Calculated properties

PBEsol run on rhombohedral RhPt (R-3m, No. 166), -1.5% biaxial strain in the (10-10) plane finished: εzz (z normal to the (10-10) plane) = 1.558 %
TPSS run on PtNi (R-3m) finished: magnetic moment = 0.52 Bohr magnetons per atom; vs measured: Ni0.5Pt0.5 (alloy, Fm-3m): saturation moment per atom = 0.22 μB (average moment per atom)
LAK run on trigonal InF3 (P321, No. 150) (remark: doubtful: it includes the strain energy of another functional's geometry) finished: ΔHf = -2.96 eV per atom; vs measured: InF3 (R-3c): formation enthalpy = -1189.9 kJ/mol (298 K)
SevenNet-l3i5 (machine-learned potential) run on hexagonal CsLaTi2Se6 (P-6m2, No. 187) finished: ΔHf = -1.25 eV per atom
rigid-ion Morse (force field) run on tetragonal SrAl2TiO6 (I-42m, No. 121) (remark: doubtful: it relaxed to a cell whose proportions differ from the given one's by over 8%) finished: lowest q = 0 optical phonon frequency ν_opt (minus sign if imaginary) = -146.1 cm-1
LAK run on trigonal TiMo2S3Se3 (P3m1, No. 156) finished: average DOS within approximately ±0.2 eV of the Fermi level = 0.120 states/eV per atom
GFN1-xTB (tight binding) run on monoclinic ZrS2 (P21/c, No. 14), -0.75% uniaxial strain along [001] finished: volume = 21.0 Å^3/atom
r2SCAN run on tetragonal IrCu2 (I4/mmm, No. 139) (remark: doubtful: it includes the strain energy of another functional's geometry) finished: ΔHf = 0.14 eV per atom
PBE run on trigonal Ga3Al3NSb5 (P3m1, No. 156) finished: average DOS within approximately ±0.4 eV of the Fermi level = 0.159 states/eV per atom
HSE06@PBE run on cubic Al3BN4 (P-43m, No. 215) finished: theoretical Eg^dir = 4.654 eV
PBEsol run on trigonal ordered W0.5Mo0.5SiC2 (P3m1, No. 156) finished: volume = 11.4 Å^3/atom
LDA run on alpha-NiS (P63/mmc, No. 194) finished: volume = 12.5 Å^3/atom; vs measured: volume = 13.60 Å³/atom (diffraction)
PET-OMAD-S (machine-learned potential) run on PbSnSSe (P21/m) finished: volume = 26.0 Å^3/atom
PBEsol run on hexagonal In4O4SeS (P-6m2, No. 187) finished: volume = 15.1 Å^3/atom
r2SCAN+rVV10 run on CdI2-type HfS2 (remark: without LO-TO splitting) finished: highest optical phonon frequency at Γ = 335 cm-1; vs measured: highest zone-centre phonon = 338 cm⁻¹ (Raman at room temperature)
Stillinger-Weber (force field) run on rhombohedral ordered Cd0.6Zn0.4S0.8Se0.2 (R3m, No. 160) finished: c44 = 33.57 GPa, Poisson's ratio (Voigt–Reuss–Hill average) = 0.277, polycrystalline longitudinal sound velocity = 5.022 km/s, speed of sound (shear waves, polycrystal) = 2.789 km/s, Debye temperature from elastic constants = 324.1 K
r2SCAN run on Zn6SSe5 (Cm) finished: ΔHf = -0.86 eV per atom
PET-OMat-S+D3(BJ) (machine-learned potential) run on Mg2H2O3, 2D form, +3% biaxial strain in its plane finished: lowest q = 0 optical phonon frequency ν_opt (minus sign if imaginary) = 137.0 cm-1
PBEsol run on C15 ZrV2 finished: density = 6.709 g/cm^3, nearest-neighbor distance averaged over all atoms = 2.714 Å, a-axis length = 7.258 Å, avg. NN distance at the V site (6 neighbors) = 2.566 Å; vs measured: density = 6.4 g/cm³, a = 7.419 Å (diffraction)
r2SCAN run on orthorhombic HfZr3Ti2N6 (Amm2, No. 38) finished: theoretical band gap = 0.00 eV
r2SCAN run on Pb3Si5C4 (P3m1) finished: average DOS within approximately ±0.4 eV of the Fermi level = 0.183 states/eV per atom
r2SCAN+rVV10 run on AlB2N3 (Fmm2), at 1 GPa (remark: without LO-TO splitting) finished: highest optical phonon frequency at Γ = 1228 cm-1
PBEsol run on rhombohedral LaAlO3 (R-3c), at 3 GPa finished: volume = 10.6 Å^3/atom; vs measured: LaAlO3 (R-3c) at ambient pressure: volume = 11.05 Å³/atom (diffraction)
PET-OMat-S (machine-learned potential) run on orthorhombic CoPtB (Fmmm, No. 69) (remark: doubtful: it relaxed to a cell whose proportions differ from the given one's by over 8%) finished: lowest q = 0 optical phonon frequency ν_opt (minus sign if imaginary) = -84.70 cm-1